Computed values

| formula | space group | case | functional | remark | result | observed |
|---|---|---|---|---|---|---|
| γ′-Ni3Al | - | - | optB88-vdW | - | density of states within about 0.4 eV of the Fermi energy 0.928 states/eV per atom; spin polarization near EF -23.50 %; largest single-site spin moment (m_max) 0.243 μB | ordered moment 0.075 μB (cubic Cu3Au type (L1_2), for Ni, magnetisation) |
| rocksalt YSe | - | - | r2SCAN+rVV10 | - | calculated band-gap energy 0.00 eV | band gap 0 eV (a metal, no gap) |
| Ti6Ni7Al16 | Fm-3m | Co_Ni (site 1 of 2), substitution level 1/7 | GGA-PBEsol | - | substitution energy -0.03 eV | - |
| Pt2B | P63/mmc | - | WC | - | density of states within about 0.4 eV of the Fermi energy 0.503 states/eV per atom | - |
| NbPtS2Se2 | Pm | sheet, 3 layers | optB88-vdW | doubtful | work function φ 5.15 eV | - |
| Co(111) | Fm-3m | 10.0 Å slab | HSE | - | density of states within about 0.2 eV of the Fermi energy 0.251 states/eV per atom; spin polarization near EF -13.13 %; largest single-site spin moment (m_max) 2.107 μB | - |
| MnP-type VS(010) | - | 4.7 Å slab | PBEsol+DMFT | - | max. long-lived d moment (PM state) 1.646 μB; largest instantaneous d-shell moment m_inst 2.252 μB | - |
| Sc3Se2S(001) | Immm | 22.8 Å slab | r²SCAN | - | work function φ 3.08 eV | - |